{"compound": "CdZnO2", "space_group": "P3m1", "method": "HSE06 hybrid DFT", "calculated band gap [eV]": 1.5}
{"compound": "(11-20)-oriented Ni3Ge2 surface", "space_group": "P-6m2, #187", "system": "7.7 Å thick film", "method": "DFT-LDA", "calculated band gap [eV]": 0.0}
{"compound": "HfZrSiGeO8", "space_group": "I-4m2, #119", "method": "DFT (PBE)", "calculated band gap [eV]": 5.0}
{"compound": "chalcopyrite-type ZnSnP2", "experiment": "band gap = 1.45 eV (298 K)", "method": "HSE06 hybrid DFT", "calculated band gap [eV]": 1.7}
{"compound": "Ga2AlPAs2", "space_group": "Imm2", "method": "PBEsol+D3(BJ)", "calculated band gap [eV]": 1.3}
{"compound": "MgPbS2", "space_group": "Pmmn, #59", "method": "DFT (PBEsol)", "calculated band gap [eV]": 1.0}
{"compound": "(010)-oriented Hg2SSe surface", "space_group": "Cm, #8", "system": "4.3 Å thick film", "method": "DFT (PBE)", "calculated band gap [eV]": 1.6}
{"compound": "(100)-oriented HgZn2S2Se surface", "space_group": "Imm2, #44", "system": "3.9 Å thick film", "method": "DFT (PBEsol)", "calculated band gap [eV]": 2.0}
{"compound": "(100)-oriented NbCrN surface", "space_group": "P4/nmm, #129", "system": "4.5 Å thick film", "method": "DFT (PBE)", "remark": "doubtful", "calculated band gap [eV]": 0.0}
{"compound": "Al6P5N", "space_group": "P31m, #157", "method": "DFT (PBE)", "calculated band gap [eV]": 1.5}
{"compound": "(010)-oriented LiTaO3 surface", "space_group": "Cmcm, #63", "system": "7.5 Å thick film", "experiment": "bulk LiTaO3 (R3c): band gap = 4.8 eV", "method": "DFT (PBE)", "calculated band gap [eV]": 0.0}
{"compound": "GaS", "space_group": "R-3m, #166", "system": "2D form, layer number N = 1", "experiment": "GaS (3-layer polytype, R-3m): band gap = 2.55 eV (film, room-temperature photoluminescence)", "method": "vdW-DF-C09", "calculated band gap [eV]": 2.7}
{"compound": "Al3GaN2P2", "space_group": "P3m1", "method": "WC", "calculated band gap [eV]": 0.0}
{"compound": "Pt4NiPdSi3", "space_group": "Pm, #6", "method": "DFT (PBE)", "calculated band gap [eV]": 0.0}
{"compound": "ε-Ti2N", "space_group": "P4_2/mnm, #136", "method": "r2SCAN meta-GGA", "calculated band gap [eV]": 0.0}
{"compound": "Te", "space_group": "Pm-3m", "system": "(001) surface, 9.6 Å film", "experiment": "bulk Te (P3121): band gap = 0.33 eV (0 K)", "method": "DFT-LDA", "calculated band gap [eV]": 0.0}